[PET-OMAD-S (machine-learned potential)] B2 C4 Li1 (space group Amm2, No. 38): G_VRH = 77.30 GPa, Hill Young's modulus E_H = 188.5 GPa
[GGA-PBE] Cr1 Te1 (space group Fm3̄m, No. 225), (001) face, slab thickness = 11.4 Å: average nearest-neighbour interatomic distance = 2.810 Å, vertical distance between the film's topmost and bottommost nuclei = 8.816 Å, shortest interatomic distance = 2.806 Å
[r2SCAN meta-GGA] C5 Ge3 Pb2 Si4 Sn2 (space group Pm, No. 6): calculated density = 6.120 g/cm³, average nearest-neighbour interatomic distance = 2.082 Å, length of lattice vector a = 6.531 Å, b-axis length = 3.508 Å, c lattice constant = 12.34 Å, conventional unit-cell parameter β = 90.55 degrees
[r2SCAN meta-GGA] Mo3CrN4 (space group P-6m2) (remark: doubtful: it includes the strain energy of another functional's geometry): formation energy per atom = -0.46 eV/atom
[GLLB-SC] Cd1 S3 Se3 Zn5 (space group Cm, No. 8): reciprocal of the direction-averaged inverse hole effective mass = 0.437 m₀
[r2SCAN meta-GGA] Hf1 Ni1 Si4 Ti2 (space group Pm, No. 6): calculated density = 6.086 g/cm³, average nearest-neighbour interatomic distance = 2.412 Å, length of lattice vector a = 4.918 Å, c lattice constant = 6.784 Å, average distance from Ti to its 8 nearest neighbors = 2.676 Å, average distance from Hf to its 8 nearest neighbors = 2.722 Å
[GGA-PBE] SrI2 (space group Fm-3m), neutral Sr vacancy, 24-atom cell: average nearest-neighbor outward relaxation at the defect site = 0.111 Å, maximum host-atom displacement = 0.111 Å
[GGA-PBE] Mo2 Nb2 W1 (space group C2/m, No. 12), (110) face, slab thickness = 12.7 Å: N(E) within ~0.2 eV of E_F = 0.775 states/eV per atom
[PET-OMAD-S (machine-learned potential)] hcp Fe, (101̄1) face, slab thickness = 5.6 Å: γ_surf = 3.25 J m⁻² [experiment: Fe (Im-3m): mean surface energy = 1.95 J/m²]
[PET-OMat-S (machine-learned potential)] Fe4Cu2PtNi (space group Amm2): formation energy per atom = 0.00 eV/atom
[r2SCAN meta-GGA] O3 Sn1 Zn1 (space group C2/m, No. 12), (001) face, slab thickness = 15.3 Å: electron affinity = 5.97 eV
[HSE06@PBE] α-cristobalite GaPO₄, (110) face, slab thickness = 9.7 Å: calculated E_g = 5.97 eV [experiment: bulk GaPO4 (P3121): band gap = 7.1 eV]
[HSE06@PBE] Al1 Ga1 O3 (space group Cm, No. 8): calculated E_g = 5.06 eV [experiment: Al1 Ga1 O3 (alloy, R-3c): band gap = 6.45 eV (film, XPS energy-loss onset)]
[MACE-MPA-0 (machine-learned potential)] O4 Si1 Ti1 (space group P2₁, No. 4): formation energy per atom = -3.04 eV/atom
[GGA-PBEsol] lautite (CuAsS), (100) face, slab thickness = 17.1 Å (remark: doubtful: the gap is so narrow that the bands may be crossed or inverted): calculated E_g = 0.04 eV
[GGA-PBEsol] ordered LiTa₀.₇₅Nb₀.₂₅O₃ (space group R3, No. 146): volume per atom = 10.5 Å³/atom
[PET-MAD-S 1.6 (machine-learned potential)] ordered Hf₀.₅Zr₀.₅C (space group Pmmn, No. 59), V_C⁰ (next to 4 Hf and 2 Zr), vs. pure elements, 32 atoms/cell: formation energy E_f = 1.23 eV
[GGA-PBEsol] ordered Cd₀.₂Zn₀.₈S (space group R3m, No. 160), (112̄0) face, slab thickness = 7.7 Å: calculated E_g^dir = 2.201 eV [experiment: Cd0.2Zn0.8S (alloy, F-43m): band gap = 3.25 eV (film, 190 nm, optical absorption)]
[r2SCAN meta-GGA] YAgTe2 (space group P-421m), (100) surface, 13.8 Å film: electron affinity = 4.46 eV
[revPBE] Si4 Ti1 V1 (space group C2/m, No. 12): calculated E_g = 0.00 eV
[GGA-PBE] Al3 Co1 Ir1 Ni1 (space group P4mm, No. 99), Ge_Al (next to 6 Al, 4 Ir and 4 Ni), 8.33% Ge-doped: N(E) within ~0.4 eV of E_F = 0.364 states/eV per atom, spin polarization near the Fermi level = 10.10 %, total magnetic moment per cell = 2.717 μB, maximum local spin moment = 0.641 μB
[r2SCAN meta-GGA] B2 Co1 Fe1 (space group I4̄m2, No. 119), (100) face, slab thickness = 7.3 Å: calculated E_g = 0.00 eV
[GGA-PBEsol] Pd2Al3 (space group C2/m), Au substituting for Pd, under -1.5% of biaxial strain in the (11-20) plane, 1 in 12: length of lattice vector a = 7.166 Å, b-axis length = 4.263 Å, c lattice constant = 5.086 Å, avg. dopant–NN distance (11 neighbors) = 2.710 Å, lattice volume change on a per-atom basis = 0.423 %
[GGA-PBEsol] ordered Ba₀.₅Sr₀.₅Cu₂O₂ (space group I4̄m2, No. 119) (remark: doubtful): calculated E_g = 1.57 eV